Ti3ZrHf2N6 (#12) by TM => average DOS within approximately ±0.4 eV of the Fermi level 0.390 states/eV per atom
SnCa3Sr3S8 (#166), uniaxial strain ε = -3% along [11-20] by r2SCAN meta-GGA => softest optical mode frequency at q = 0 (negative if unstable) 70.48 1/cm, average ε_∞ 4.551, n_∞ (orientational average) 2.133
ScHfZr3 (Cm), +1.6% biaxial strain in the (001) plane by PET-OMat-S (machine-learned potential) => softest optical mode frequency at q = 0 (negative if unstable) 83.96 1/cm
AgLaMgP2 (#156) by DFT-LDA => cell volume per atom 20.8 Å³/atom
CdIn2GeSb2As2 (Fmm2) by GGA-PBEsol => Sb–neighbour distance averaged over the 4 closest atoms 2.745 Å
Li3Zn (P-6m2) by r2SCAN meta-GGA => ΔH_f -0.02 eV/atom
InCdAsS (#160) by PET-OMAD-S (machine-learned potential) => ΔH_f -0.40 eV/atom
ZrRu4Zn2Ge (P4/mmm) by PBEsol+SOC => average DOS within approximately ±0.2 eV of the Fermi level 0.985 states/eV per atom
Sr3SiO5 (I4/mcm) by r2SCAN+D3(BJ) => highest zone-center phonon frequency of the computed cell 950.1 1/cm
Cu2InAlTe4 (I-4) by r2SCAN meta-GGA => cell volume per atom 28.8 Å³/atom
rock-salt MgO by WC => cell volume per atom 9.4 Å³/atom; vs observed: volume = 9.35 Å³/atom (300 K, diffraction)
Zr2La2O5Te2 (#139) by CAM-B3LYP => computed E_g (direct) 4.514 eV
PtSe2I6 (#2), with the lattice vectors of PtSe2Br6 by rVV10 => softest optical mode frequency at q = 0 (negative if unstable) 32.03 1/cm
MgCdBaTe3 (#63) by GGA-PBEsol => cell volume per atom 31.2 Å³/atom
MgB2C2 (#58), +1.8% [010]/[001] shear strain by HSE06 hybrid DFT => computed E_g (direct) 2.621 eV
Sc4SSe3Te2 (#160) by rVV10 => ΔH_f -1.52 eV/atom
CaBiAsO6 (P312), +0.5% biaxial strain in the (11-20) plane by GGA-PBEsol (remark: without LO-TO splitting) => highest phonon wavenumber at q = 0 (without LO–TO splitting) 636 1/cm
CuCo2Ni3 (#164) by r2SCAN+rVV10 => magnetic moment per atom 0.99 Bohr magnetons per atom
ZnHg2Cd2S5 (#44) by r2SCAN meta-GGA => density 5.805 g/cm³, average nearest-neighbor distance 2.493 Å, a 4.078 Å, b-axis lattice constant 4.081 Å, cell parameter along the c axis 29.28 Å, mean distance d_avg of the 4 nearest atoms from the S site 2.513 Å
SrMg2Cu (R3m) by HSE06 hybrid DFT (remark: doubtful: it includes the strain energy of another functional's geometry) => ΔH_f -0.01 eV/atom
Ca2SrO3 (#71) by GGA-PBEsol => m_e* 0.38 mₑ
Se (#148) by rVV10 => ΔE relative to P3121 50.52 meV/atom
AlScN2 (#156), biaxially strained by -2.4% in the (0001) plane, cell otherwise fixed by TASK => computed energy gap 3.93 eV
HgPb5Se6 (#12) by GGA-PBEsol (remark: without LO-TO splitting) => highest phonon wavenumber at q = 0 (without LO–TO splitting) 148 1/cm
chalcopyrite ZnGeAs2 (I-42d) by GGA-PBEsol => softest optical mode frequency at q = 0 (negative if unstable) 66.42 1/cm
Nb2CoSi2 (Immm) by r2SCAN meta-GGA => ρ(300 K) 29.7 micro-ohm cm
Zn4MgTe5 (#119) by N12-SX => computed energy gap 2.36 eV
CdCsAs (#12) by GGA-PBEsol => ΔH_f -0.32 eV/atom
SnPb7Se8 (#123) by GGA-PBEsol => softest optical mode frequency at q = 0 (negative if unstable) -27.37 1/cm
WBaO3 (#221) by RPA@r2SCAN => ΔH_f -2.54 eV/atom
Pt2VSe4Te2 (#12) by optPBE-vdW => ΔH_f -0.36 eV/atom
Zn2SSe (#156) by GGA-PBEsol => cell volume per atom 20.7 Å³/atom